Simulation summary

[SevenNet-l3i5 (machine-learned potential)] NbTaC [No. 156]: elastic stiffness c44 = 75.73 GPa, Poisson's ratio νH in the Hill approximation = 0.332, longitudinal sound speed in the polycrystalline material = 5.638 km/s, polycrystalline transverse sound velocity = 2.830 km/s, θD^el = 390.3 K
[CHGNet 0.3.0 (machine-learned potential)] Ga2BAs3 [P3m1]: elastic stiffness c44 = 15.82 GPa, Poisson's ratio νH in the Hill approximation = 0.408, hardness (Vickers, empirical estimate) = 2.351 GPa, longitudinal sound speed in the polycrystalline material = 4.377 km/s, polycrystalline transverse sound velocity = 1.728 km/s, θD^el = 215.1 K
[PET-MAD-S 1.6+D3(BJ) (machine-learned potential)] Se [P3121] (remark: doubtful: it relaxed to a cell whose proportions differ from the given one's by over 8%): elastic stiffness c44 = 15.00 GPa, Poisson's ratio νH in the Hill approximation = 0.245; vs experiment: C44 = 18.3 GPa (at room temperature, on a single crystal), Poisson's ratio = 0.27 (trigonal, isotropic value calculated from elastic data)
[PET-OMAD-S (machine-learned potential)] Cu2BiSb [P-6m2]: elastic stiffness c44 = 36.39 GPa, Poisson's ratio νH in the Hill approximation = 0.326, longitudinal sound speed in the polycrystalline material = 3.573 km/s, polycrystalline transverse sound velocity = 1.817 km/s, θD^el = 224.2 K
[MACE-MPA-0 (machine-learned potential)] RuFe2Pd [P4/mmm] (remark: not the ground state): elastic stiffness c44 = 108.2 GPa
[SevenNet-l3i5 (machine-learned potential)] Y2Sc3AlN6 [P3m1]: elastic stiffness c44 = 111.6 GPa, Poisson's ratio νH in the Hill approximation = 0.257, longitudinal sound speed in the polycrystalline material = 8.133 km/s, polycrystalline transverse sound velocity = 4.651 km/s, θD^el = 670.1 K
[RPBE] ZnGeN2 [No. 160]: elastic stiffness c44 = 64.37 GPa
[GGA-PBE] fcc Ti: elastic stiffness c44 = 55.25 GPa, Poisson's ratio νH in the Hill approximation = 0.361, longitudinal sound speed in the polycrystalline material = 5.788 km/s, polycrystalline transverse sound velocity = 2.702 km/s, θD^el = 348.8 K; vs experiment: Ti (P63/mmc): Poisson's ratio = 0.35 (298 K), longitudinal speed of sound = 6.07 km/s (polycrystal, 295 K), transverse speed of sound = 3125 m/s (298 K); Ti (hcp, P63/mmc): Debye temperature = 426 K (0 K, calorimetric)